Calculated properties

crystal	symmetry	functional	remark	E_form [eV per atom]	experiment
Ni2Si	Pnma	PBE0	-	-0.58	formation enthalpy -33.6 kcal/mol (δ, orthorhombic)
full-Heusler SnTiRu2	-	r2SCAN, corrected for spin-orbit coupling	-	-0.64	-
antifluorite Na2Te	-	PBEsol	-	-0.90	formation enthalpy -351.3 kJ/mol (298 K)
Pb5S2I6	C2/m	r2SCAN+rVV10, corrected for spin-orbit coupling	-	-0.62	-
Pb3O4	P42/mbc	revPBE+D3	-	-0.98	formation enthalpy -171.7 kcal/mol, or -1.064 eV/atom (red lead, 298 K)
C15 Pt2Gd	-	vdW-DF-cx	-	-1.11	formation enthalpy -1.036 eV/atom (powder, direct synthesis calorimetry)
CuMg2	Fddd	B3LYP	-	-0.18	formation enthalpy -0.09898 eV/atom (calorimetry)
EuLi2GeS4	I-42m	r2SCAN0	-	-1.48	-
monoclinic GaTlSe2	C2/c	B3LYP	it relaxed far from the starting structure	-0.72	-
Mo5Ge3	P6_3/mcm	PBE	-	-0.01	-
LaV2Al20	Fd-3m	HSE06+D3	-	-0.25	-
spinel CoCr2O4	Fd-3m	PET-OMATPES (a learned potential that was trained on r2SCAN), at its own relaxed structure and not DFT's	-	-2.15	formation enthalpy -1437.5 kJ/mol (298.15 K)